First-principles data

When Heusler ScPd2In (Fm-3m) is calculated with PET-OMAD-S (machine-learned potential), the average volume per atom is 17.0 Å3/atom.
When Zn3Ru (P63/mmc) is calculated with HSE, the average volume per atom is 13.7 Å3/atom. Experimentally, Zn3Ru (I4/mmm) has a volume of 13.80 Å³/atom (293 K, diffraction).
When orthorhombic MoB is calculated with MACE-MPA-0 (machine-learned potential), the average volume per atom is 10.4 Å3/atom. As measured, MoB (I41/amd) has a volume of 10.23 Å³/atom (diffraction).
We ran GAM on Ca4N2ClI (R-3m) (+1.2% biaxial strain in the (11-20) plane) and found that its average volume per atom is 22.3 Å3/atom.
When Sc2AsO2 (I4/mmm, #139) is calculated with LDA, the average volume per atom is 14.3 Å3/atom.
When Mg3CaO4 (Cmmm) is calculated with rigid-ion Morse (force field), the average volume per atom is 10.6 Å3/atom.
We ran GGA-PBEsol on KTlO2 (R3m, #160) and found that its average volume per atom is 15.8 Å3/atom.
We ran HSEsol on CrB-type TaB (-0.8% equibiaxial strain in (001)) and found that its average volume per atom is 10.9 Å3/atom. In the lab, unstrained TaB (Cmcm) shows a volume of 11.21 Å³/atom (diffraction).
When NbMoCN (R3m) is calculated with PET-OMat-S (machine-learned potential), the average volume per atom is 10.9 Å3/atom.
We ran GGA-PBEsol on RbMg4Sb3 (P4/mmm) (at 8 GPa) and found that its average volume per atom is 24.9 Å3/atom.
When Zr2As (I4/mmm) (-2% uniaxial strain along [001]) is calculated with r²SCAN, the average volume per atom is 19.5 Å3/atom.
When Mg2PtRhCu4 (I4/mmm) is calculated with vdW-DF-cx, the average volume per atom is 13.4 Å3/atom.
We ran GGA-PBEsol on Cs2RuClBr5 (I4mm) and found that its average volume per atom is 31.9 Å3/atom.
When RaAu2Cl6 (Immm) is calculated with r²SCAN, the average volume per atom is 28.6 Å3/atom.
We ran HSE on Mo4AuC2As (P-6m2, #187) and found that its average volume per atom is 13.4 Å3/atom.
When AgCuGa2Se4 (I-42m, #121) is calculated with HSE, the average volume per atom is 23.5 Å3/atom.